DFT results

* CdPb₄S₅ [R3̄m, #166], on the lattice of Pb4CdSe5: HSE06 theoretical minimum direct band gap 1.257 eV
* ordered Mg₀.₆Zn₀.₄Te [I4̄m2, #119]: PBEsol theoretical minimum direct band gap 1.654 eV
* Ba2CaSbBr2Cl [P4/mmm], on the lattice of Sr2CaSbBr2Cl: MS1 theoretical minimum direct band gap 0.865 eV
* Al₄As₂PSb [P4̄2m, #111], +2.4% uniaxial strain along [110], other dimensions held: HSE06 theoretical minimum direct band gap 1.235 eV
* Al4P3Sb [R3m], -1.2% uniaxial strain along [0001]: r2SCAN theoretical minimum direct band gap 1.096 eV
* Ba₂O₆PbSn [C2/m, #12], +1% uniaxial strain along [100]: HSE06 theoretical minimum direct band gap 1.335 eV, elastic strain energy 0.918 meV atom⁻¹, axial stress under uniaxial loading (tensile positive) 1.986 GPa
* As₂Ga₇P₃Sb₂ [R3m, #160]: HSE06 theoretical minimum direct band gap 0.288 eV
* HSeY [P6₃/mmc, #194]: optPBE-vdW theoretical minimum direct band gap 2.069 eV
* RbTlCuAuI4 [C2], +1% uniaxial strain along [100], other dimensions held: WC theoretical minimum direct band gap 2.525 eV
* rhombohedral As₂Te₃, -1.5% uniaxial strain along [0001]: HSE06+D3(BJ) theoretical minimum direct band gap 0.196 eV, elastic strain energy 1.144 meV atom⁻¹, axial stress under uniaxial loading (tensile positive) -1.020 GPa [experiment: unstrained As2Te3 (monoclinic, C2/m): band gap 1.0 eV (0 K)]
* Ag₂CO₃ [P2₁/m, #11], +1.5% biaxial strain in the (010) plane, other dimensions held: HSE06 theoretical minimum direct band gap 2.857 eV, elastic strain energy 1.626 meV atom⁻¹, mean in-plane stress σ_∥ (positive = tensile) 1.215 GPa
* ordered Cd₀.₅Zn₀.₅S [P4̄m2, #115]: DSH theoretical minimum direct band gap 2.964 eV
* Mg2CdZn2Se5 [R3m], on the lattice of Mg2CdZn2S5: PBEsol0 theoretical minimum direct band gap 3.365 eV
* AgAsS₄Zn [I4̄, #82]: r2SCAN theoretical minimum direct band gap 2.059 eV
* Al₂Ga₃InN₆ [P4̄m2, #115]: LAK theoretical minimum direct band gap 2.234 eV
* Hg₄PbS₄Se [R3m, #160]: HSE06 theoretical minimum direct band gap 0.809 eV
* rutile GeO2 [P42/mnm], -1% uniaxial strain along [001]: GW (G₀W₀@HSE06) theoretical minimum direct band gap 4.898 eV [experiment: unstrained GeO2 (rutile, P42/mnm): band gap 4.68 eV (10 K, optical absorption)]
* 2H-CSi [P6₃mc, #186]: HSE06 theoretical minimum direct band gap 5.060 eV [experiment: CSi (cubic, F-43m): smallest direct gap 6.0 eV (300 K)]
* BeHgS₃Zn [Imm2, #44]: ωB97X theoretical minimum direct band gap 7.171 eV
* Sc5AlN6 [Cmmm]: r2SCAN theoretical minimum direct band gap 0.621 eV
* Al₆HfOs₃Ti₂ [Imm2, #44]: r2SCAN theoretical minimum direct band gap 0.342 eV
* Zn2SnO4 [I-42d]: PBEsol theoretical minimum direct band gap 0.921 eV
* ordered Ge₀.₂₅Si₀.₇₅ [I4̄2d, #122], +3% uniaxial strain along [100]: HSE06 theoretical minimum direct band gap 1.021 eV, elastic strain energy 7.544 meV atom⁻¹, axial stress under uniaxial loading (tensile positive) 3.961 GPa
* F₁₄NbSr₂Ta [Pm, #6], -0.75% biaxial strain in the (001) plane: r²SCANh theoretical minimum direct band gap 6.554 eV